Simulation summary

orthorhombic Sb2Te3 (space group No. 62)
functional: MACE-MPA-0+D3(BJ) (machine-learned potential)
bulk modulus: 24 GPa
experimental value: Sb2Te3 (alpha, rhombohedral, R-3m): bulk modulus 36.1 GPa (powder, equation of state from earlier experiments)

Cu3Au-type Ni3Pt
functional: r2SCAN
density of states within about 0.2 eV of the Fermi level: 1.224 states/eV per atom
mean Fermi velocity: 2.971 10⁵ m/s
spin polarisation near the Fermi level: -75.31 %
largest spin moment on one atom: 0.838 μB

Au3Mg (space group Pm-3m)
functional: SCAN
formation energy: -0.5 eV per atom

tetragonal BiCoS3 (space group No. 99)
functional: LDA
density of states within about 0.2 eV of the Fermi level: 0.769 states/eV per atom

rhombohedral TiSn3S8 (space group No. 166)
functional: PET-OMat-S (machine-learned potential)
shear modulus (Hill average): 25.42 GPa
Young's modulus (Hill average): 62.23 GPa
elastic constant C11: 75.54 GPa
elastic constant C12: 21.02 GPa
elastic constant C13: 16.53 GPa
elastic constant C33: 79.07 GPa

trigonal CuBiAsCl (space group No. 156)
functional: LDA
electron effective mass: 0.40 electron masses

trigonal ordered In0.5Ga0.5As0.5Sb0.5 (space group No. 156), -1.6% biaxial strain in the (10-10) plane
functional: LDA
lattice constant c: 6.949 Å
density: 5.848 g/cm³
mean distance to the nearest neighbour: 2.557 Å
shortest distance from In to its first shell of neighbours: 2.579 Å
longest distance from In to its first shell of neighbours: 2.690 Å
strain normal to the (10-10) plane: 1.392 %

Ni2AgSn2 (space group P3m1)
functional: PBE
formation energy: -0.1 eV per atom

hexagonal NbCoB (space group No. 189)
functional: PBE
remark: doubtful
magnetic moment: 0.1 μB per atom

tetragonal ordered Hf0.25Zr0.75O2 (space group No. 115), +0.8% uniaxial strain along [110]
functional: PBE
electron effective mass: 0.89 electron masses

rock-salt SnS (space group Fm-3m)
functional: MACE-MPA-0 (machine-learned potential)
longitudinal speed of sound in a polycrystal: 4.155 km/s
transverse speed of sound in a polycrystal: 2.055 km/s
elastic Debye temperature: 234.5 K
experimental value: SnS (Pnma): longitudinal speed of sound 3715 m/s (ultrasonic pulse echo), transverse speed of sound 1701 m/s (ultrasonic pulse echo); SnS (orthorhombic, Pnma): Debye temperature 270 K (80 K)

HgZn3Te4 (space group P3m1), +1.5% biaxial strain in the (11-20) plane
functional: PBEsol
calculated band gap: 0.2 eV

NaLaTi2O6 (space group Amm2)
functional: MACE-MPA-0 (machine-learned potential)
volume: 12 Å³ per atom

cubic CdHf3O4H6 (space group No. 225), at 12 GPa
functional: SevenNet-0 (machine-learned potential)
volume: 10 Å³ per atom

tetragonal LuTaO4 (space group No. 115)
functional: PBEsol
remark: without LO-TO splitting
highest zone-center phonon: 672 cm⁻¹

TiO2 (space group Fm-3m), on the lattice of ZrO2
functional: PBE
electron effective mass: 0.97 electron masses
experimental value: unstrained TiO2 (anatase, I41/amd): electron mass 1 m_e (single crystal)

ordered Sb2Se1.5Te1.25S0.25, isolated sheet, +1% biaxial strain in its plane
functional: PBE
remark: doubtful
ionization energy: 4.5 eV

trigonal ordered Ga0.5Al0.5N (space group No. 156), P3m1 order with 50% unlike pairs
functional: PET-OMAD-S (machine-learned potential)
energy relative to the P3m1 order with 25% unlike pairs: -0.052 meV/atom

hexagonal BaW6O18 (space group No. 183), +1.5% biaxial strain in the (0001) plane
functional: PBEsol
remark: doubtful
energy relative to the unstrained cell: 8.339 meV/atom

orthorhombic ordered Sn0.5Si0.5 (space group No. 51)
functional: PET-MAD-S 1.6 (machine-learned potential)
volume: 27 Å³ per atom

orthorhombic CuBiNb2O6 (space group No. 25)
functional: PBE
remark: doubtful: the gap is so narrow that the bands may be inverted
electron effective mass: 0.42 electron masses

hexagonal ordered W0.5Mo0.5Se2 (space group No. 187), +4.5% biaxial strain in the (0001) plane
functional: r2SCAN+rVV10
lowest optical phonon at the zone centre (negative if imaginary): 21.53 cm⁻¹

NiPS3 (space group C2/m)
functional: rev-vdW-DF2
largest spin moment on one atom: 1.038 μB
experimental value: ordered moment 1.05 μB (monoclinic layered honeycomb, for Ni, quoted from earlier experiment)

trigonal Ga2AlP3 (space group No. 156)
functional: GW (G0W0@PBE)
calculated smallest direct gap: 2.764 eV

monoclinic Bi4O4SeTe (space group No. 12)
functional: MACE-MPA-0 (machine-learned potential)
shear modulus (Hill average): 26.70 GPa
Young's modulus (Hill average): 72.56 GPa
Poisson's ratio (Hill average): 0.359
longitudinal speed of sound in a polycrystal: 3.616 km/s
transverse speed of sound in a polycrystal: 1.697 km/s
elastic Debye temperature: 210.2 K

beta-tridymite SiO2 (space group No. 194), +4.5% shear strain between [1-100] and [11-20]
functional: PBEsol
energy relative to the unstrained cell: 5.469 meV/atom
shear stress: 2.277 GPa

Cr3Hf2ZrN6 (space group Amm2)
functional: WC
magnetic moment: 0.7 μB per atom

tetragonal Ba2TiSnO6 (space group No. 123), -3% biaxial strain in the (001) plane
functional: PBE
strain normal to the (001) plane: 2.333 %

rhombohedral Zr2NbMoC4 (space group No. 160)
functional: PBE
volume: 12 Å³ per atom

monoclinic ordered Si2.5Ge0.5N4 (space group No. 6), +3% biaxial strain in the (001) plane
functional: PBE
longest distance from Si to its first shell of neighbours: 1.804 Å
strain normal to the (001) plane: -2.143 %

rhombohedral ordered In0.5Al0.5N (space group No. 160), -1.6% uniaxial strain along [0001]
functional: PBE
hole mass (harmonic mean over directions): 0.333 m_e
energy relative to the unstrained cell: 3.194 meV/atom
uniaxial stress, positive in tension: -4.691 GPa

Hf2SSe3 (space group P3m1), +2% biaxial strain in the (0001) plane, other dimensions held
functional: PBE+D3(BJ)
lowest optical phonon at the zone centre (negative if imaginary): 21.36 cm⁻¹